1. Ti2AlGe3 in Amm2: r²SCAN volume 15.9 Å³ per atom
2. TiO2-II in Pbcn: HSE06 calculated band gap 4.19 eV [measured: TiO2 (Pbcn): band gap = 3.18 eV (powder, nanostructure, valence-loss EELS and UV-VIS diffuse reflectance)]